the study of adsorption in HSE06 (starting from r2SCAN's structures) run on Mo5B3 (molybdenum boride) (I4/mcm, tetragonal), (001) slab finished: ΔE_H* (HSE06) = -0.651 eV
DFT-r2SCAN run on Pd3S (palladium sulfide) (Cmcm, orthorhombic), (112) slab finished: O adsorption energy (r2SCAN) = 1.58 eV, adsorption energy of CO calculated with the r²SCAN functional = -1.79 eV, ΔE(O*) − ΔE(CO*) computed with r2SCAN = 3.366 eV
DFT-r2SCAN run on Sr-Bi compound Sr2Bi3 (Pnna, orthorhombic), (101) slab finished: E_surf = 0.40 J/m^2
DFT-r2SCAN run on Fe-Ni compound Fe8Ni (R-3, rhombohedral) (remark: 47% if the elements aren't told apart) finished: largest {hkl} Wulff area fraction = 24 %
DFT-r2SCAN run on Mg-Cu-Al compound MgCu7Al5 (Imm2, orthorhombic) finished: mean energy for a set of vacant lattice sites = 1.03 eV
r2SCAN+rVV10 run on Hg24Zn7RhSe32 (mercury zinc rhodium selenide) (I-42m, tetragonal) finished: average volume per atom = 27.2 Å³/atom
r2SCAN+rVV10 run on ZnH6C5O4 (P2/c) finished: calculated bandgap energy = 5.32 eV
DFT (LDA) run on Zr3Al3C5 (zirconium aluminum carbide) (P6_3/mmc, hexagonal) finished: shear modulus = 167 GPa, Young's modulus = 399 GPa; vs lab value: shear modulus = 157 GPa (ceramic), Young's modulus = 374 GPa (ceramic)
DFT-r2SCAN run on V-Mo-Re compound V2MoRe (Fm-3m, cubic) finished: average volume per atom = 14.0 Å³/atom
the study of a defect (r2SCAN+rVV10, against HSE06's band edges) run on ordered GeSe0.25S0.75 (P-1, triclinic), titanium incorporated on the germanium sublattice finished: defect formation energy at mid-gap under the most favorable growth conditions = 1.96 eV
r2SCAN+rVV10 run on Na2MnF8 (sodium manganese fluoride) (Pnma, orthorhombic) finished: crystallographic density D_x = 3.60 g/cm^3, energy above the lowest-energy combination of other phases = 230 meV atom⁻¹, cohesive energy = 3.36 eV atom⁻¹
DFT-r2SCAN run on Mg-Ni-Pb compound Mg4NiPb (P4/nbm, tetragonal) finished: calculated bandgap energy = 0.00 eV
DFT-HSE06 run on Ga-jadeite (NaGaSi2O6) finished: calculated direct band gap = 6.50 eV, crystallographic density D_x = 3.86 g/cm^3, energy above the lowest-energy combination of other phases = 11 meV atom⁻¹
HSE06+D3 run on Ag2In2Se3S (C2, monoclinic) finished: calculated bandgap energy = 1.16 eV
DFT-r2SCAN run on Mg-Zr-Pb compound MgZr6Pb (P-6m2, hexagonal) finished: magnetic moment = 0.00 μB per atom
DFT-r2SCAN run on Ba2GdO4 (I4/mmm) finished: crystallographic density D_x = 6.35 g/cm^3, energy above the lowest-energy combination of other phases = 86 meV atom⁻¹, cohesive energy = 5.67 eV atom⁻¹, D(E_F) = 0.65 per eV per atom
DFT-r2SCAN run on Ti8ON3 (Cmmm, orthorhombic) finished: crystallographic density D_x = 4.98 g/cm^3, energy above the lowest-energy combination of other phases = 8 meV atom⁻¹, cohesive energy = 6.14 eV atom⁻¹, D(E_F) = 0.45 per eV per atom
r2SCAN+rVV10 run on Sr3Zn2Sb4 (strontium zinc antimonide) (C2/m, monoclinic) finished: magnetic moment = 0.00 μB per atom
HSE06+D3 run on Zn2PN3 (Cmc21) finished: calculated bandgap energy = 4.35 eV; vs lab value: band gap = 4.2 eV (powder, N K-edge X-ray emission and absorption spectroscopy)
r2SCANh run on Cu2GeTeS2 (Cc, monoclinic) finished: magnetic moment = 0.00 μB per atom
DFT-r2SCAN run on Lu7ScNb8C16 (P-1), no spin finished: crystallographic density D_x = 9.21 g/cm^3, cohesive energy = 7.17 eV atom⁻¹, D(E_F) = 0.144 per eV per atom
r2SCAN+rVV10 run on TiTa2Se4 (titanium tantalum selenide) (C2/m, monoclinic) finished: incompressibility = 99 GPa
DFT-HSE06 run on PdF2-type MgF2 finished: calculated bandgap energy = 9.39 eV; vs lab value: MgF2 (P42/mnm): band gap = 12.0 eV
the study of adsorption in HSE06+D4 (starting from r2SCAN's structures) run on Mg-Ni-Sn compound Mg4NiSn (Immm, orthorhombic), (011) slab finished: HSE06-D4 adsorption energy of OH = -1.74 eV
DFT-r2SCAN run on Mg4In2N (magnesium indium nitride) (I4_1/amd, tetragonal), (001) slab finished: E_surf = 0.97 J/m^2
DFT-r2SCAN run on Cd-Pb compound Cd7Pb2 (R-3m, rhombohedral) finished: average volume per atom = 24.9 Å³/atom
DFT-r2SCAN run on La4GeSe3 (I4/mmm, tetragonal), face: (0 0 1) finished: minimum surface energy among terminations of the (001) plane = 0.55 J/m^2, WF of the (001) termination with the lowest surface energy = 2.34 eV
PET-MAD run on Cu3SbSe4 (I-42m), (102) surface finished: non-dissociative H2O adsorption energy for structures optimised and evaluated with a machine-learning interatomic potential = -0.46 eV
r2SCAN+rVV10 run on ZnHfN2 (Pna21), (100) surface finished: E_surf = 1.99 J/m^2
DFT-HSE06 run on Ba(BF4)(PF6) (P-62m, hexagonal) finished: calculated bandgap energy = 10.02 eV
DFT-PBEsol run on V2AlC MAX phase (P6_3/mmc, hexagonal) finished: magnetic moment = 0.00 μB per atom
DD-RSH-CAM with spin-orbit coupling run on ordered Hg0.25Zn0.75Se (P-43m, cubic) finished: calculated DD-RSH-CAM direct–fundamental gap difference E_g,dir − E_g = 0.00 eV